Within MACE-MPA-0 (machine-learned potential), a neutral Ti interstitial in beta-TiCl3 in P63/mcm (24-atom cell, Ti-rich) (remark: doubtful: it includes the strain energy of another functional's geometry) is found to have an energy of formation of 0.08 eV.
Within GGA-PBEsol, an In substitutional on Ge in Ge3N4 in I-43d (8.33% In) is found to have a calculated widest DOS gap near the Fermi level EF of 1.588 eV and a calculated occupied-unoccupied gap of 0.000 eV.
ordered YSc1.5Al0.5N3 in C2/m was studied in r²SCAN (remark: without LO-TO splitting), where its maximum zone-center phonon frequency (no LO-TO splitting) equals 642 1/cm.
zinc-blende GaN(110) (6.4 Å film) was studied in PBEsol+D3(BJ) (remark: doubtful: it includes the strain energy of another functional's geometry), where its surface energy per unit area equals 2.48 J m-2.
Within GGA-PBE, a neutral Co-on-B antisite defect in yttrium cobalt boride (YCo3B2) in P6/mmm (36-atom cell) is found to have a mean radial displacement of the defect's first coordination shell (positive outward) of 0.209 Å and a largest atomic shift in the host crystal of 0.288 Å.
The (110) surface of 3C-SiC in F-43m (10.8 Å film, hydrogen-capped) was studied in DFT-LDA, where its ionization potential (IP) equals 5.05 eV.
Neutral interstitial Sn in tin platinum selenide (Sn3PtSe8) in P-3m1 (36-atom cell, from the pure elements) was studied in DFT-LDA (remark: doubtful: it includes the strain energy of another functional's geometry), where its energy of formation equals -0.44 eV.
The (110) surface of Sc-Ta-Fe-Co compound ScTaFeCo in P4mm (6.5 Å film) was studied in GGA-PBE (remark: doubtful), where its spin polarization around the Fermi energy equals 8.68 %.
Within GGA-PBE, hafnium cobalt nickel silicide (HfCoNiSi2) in I-4m2 is found to have a DOS within ~0.2 eV of EF of 0.613 states/eV per atom, a spin polarization around the Fermi energy of 8.41 % and a maximum local spin moment of 0.426 Bohr magnetons.
Within MACE-MPA-0 (machine-learned potential), lithium gallium aluminum oxide (Li3Ga2AlO6) in C2/m is found to have a bulk elastic modulus of 138 GPa.
ordered GaP0.8Sb0.1As0.1 in Pm was studied in GGA-PBE, where its V/N equals 22.0 Å³ per atom.
A substitutional As dopant in t-Se (1 in 27) was studied in DFT-LDA (remark: doubtful: it relaxed to a cell whose proportions differ from the given one's by over 8%), where its substitution energy E_sub equals 0.14 eV.
Within PBE0, a Sb substitutional on Se (site 2 of 3) in ordered In0.25Ga0.75Te0.25Se0.75 in P3m1 (1 in 12) is found to have a calculated widest DOS gap near the Fermi level EF of 0.994 eV and a calculated occupied-unoccupied gap of 0.000 eV.
Within DFT-LDA, a neutral O vacancy (4-fold site) in Ca2Pt3O8 in R-3m (26-atom cell) is found to have a calculated widest DOS gap near the Fermi level EF of 0.932 eV and a calculated occupied-unoccupied gap of 0.932 eV.
The (100) surface of strontium lanthanum tantalum arsenide (Sr2LaTaAs4) in C2/m (21.4 Å film) was studied in GGA-PBE (remark: doubtful), where its DOS within ~0.2 eV of EF equals 0.297 states/eV per atom.
ordered Hf1.5Zr0.5NbN3 in P3m1 was studied in GGA-PBE, where its a-axis lattice constant equals 3.193 Å and its unit-cell parameter c equals 15.56 Å.
Within PET-OMAD-S (machine-learned potential), a neutral Zn vacancy in copper zinc sulfide (CuZnS2) in P-4m2 (32-atom cell, from the pure elements) is found to have an energy of formation of 3.27 eV.
Within HSE06@PBE, lithium beryllium phosphide (LiBeP) in P4/nmm is found to have a calculated electronic band gap of 1.84 eV.
Si12CN15 in P3 was studied in PW91, where its maximum local spin moment equals 0.581 Bohr magnetons.
wurtzite GaAs in P63mc was studied in PET-OMat-S+D3(BJ) (machine-learned potential), where its V/N equals 23.0 Å³ per atom. In experiments on GaAs (F-43m), the volume is 22.59 Å³/atom (diffraction).
A Bi substitutional on Ge in ordered PdSi0.5Ge0.5 in Pmc21 (25% Bi) was studied in DFT-LDA, where its DOS within ~0.4 eV of EF equals 0.327 states/eV per atom.
vacancy-ordered double perovskite Cs2TeCl6(111) (6.0 Å film) was studied in r²SCAN, where its calculated electronic band gap equals 3.04 eV. When bulk Cs2TeCl6 (Fm-3m) is measured, the optical gap is 3.15 eV (powder, 300 K, UV-vis absorption).
Cu(001) (7.1 Å film) was studied in GGA-PBEsol, where its work function Φ equals 4.61 eV. In experiments on it, the work function is 4.59 eV (fcc, single crystal, (001) face).
Within DFT-LDA, the (11-20) surface of PtTe in R-3m (4.0 Å film) is found to have a work function Φ of 4.71 eV.